Computed values

cubic Hg1 Te1 (F-43m), -1.5% uniaxial deformation along [110] / PBEsol+D3(BJ) / atomic volume 33.1 Å³ per atom; vs lab value: unstrained Hg1 Te1 (F-43m): volume 34.01 Å³/atom (diffraction)
rhombohedral Ba1 O6 Se2 Sr1 (R-3), +1% uniaxial deformation along [1-100] / MACE-MPA-0 (machine-learned potential) / ΔE vs. the undeformed cell 0.319 meV per atom / longitudinal stress in uniaxial tension (+) or compression (−) 0.548 GPa
monoclinic Ca1 Mn1 O8 S2 (C2/m), lattice fixed to that of CaCoS2O8 / LDA / maximum spin magnetic moment on a single atom 4.808 Bohr magnetons
monoclinic Ca2 O8 Sn3 (C2/m), uniaxially strained by +2% along [010], zero transverse strain / r2SCAN+D3(BJ) / theoretical band gap 3.12 eV
monoclinic Ba1 C3 Ca2 N6 (C2/m) / PET-OMAD-S (machine-learned potential) / incompressibility 62 GPa
cubic Cu2 In1 Ta1 (Fm-3m), biaxially strained by +1% in the (110) plane / HSE06 / density of states within about 0.2 eV of the Fermi energy 0.366 states/eV per atom / mean magnitude of the group velocity on the Fermi surface 4.684 10⁵ m/s / ΔE vs. the undeformed cell 2.337 meV per atom / average of the two in-plane principal stresses (tension taken as positive) 2.345 GPa
orthorhombic B1 Ti1 W1 (Cmcm) / HSE06 / density of states within about 0.2 eV of the Fermi energy 0.377 states/eV per atom
tetragonal Ag1 Mg1 Y2 (P4/mmm) / MACE-MPA-0 (machine-learned potential) / incompressibility 50 GPa
rhombohedral B1 Br1 Cd2 Cl1 Cs1 O3 (R3) / Hartree-Fock / frequency of the lowest Γ-point optical mode (negative values denote imaginary frequencies) 25.30 cm⁻¹
trigonal In1 Lu2 Mg2 Y1 (P3m1) / MS-PBEl / formation energy per atom -0.25 eV/atom
monoclinic Ca4 S1 Se7 Si2 (Pm) / r2SCAN / harmonic mean of the directional hole effective masses 0.883 m_0 / highest phonon frequency at q = 0 for the cell used in the calculation 483.4 cm⁻¹ / mixing energy relative to Ca2SiS4 and Ca2SiSe4 in the Ama2 structure -6.993 meV per atom
rhombohedral Be2 S2 Se3 Zn3 (R3m) / r2SCAN / formation energy per atom -0.91 eV/atom
WRh (Pmma) / HSE06 / formation energy per atom -0.19 eV/atom
orthorhombic Co1 Nb1 Pd1 (Imm2) / SCAN+rVV10 / formation energy per atom -0.14 eV/atom
orthorhombic Ru1 Si2 Ti2 (Immm), biaxially strained by +0.8% in the (001) plane / TM / density of states within about 0.2 eV of the Fermi energy 0.680 states/eV per atom / ΔE vs. the undeformed cell 2.464 meV per atom / average of the two in-plane principal stresses (tension taken as positive) 3.584 GPa
trigonal C4 Pb1 Si4 Sn1 (P3m1), lattice fixed to that of GeSi4C4Sn / r2SCAN / density of states within about 0.2 eV of the Fermi energy 0.313 states/eV per atom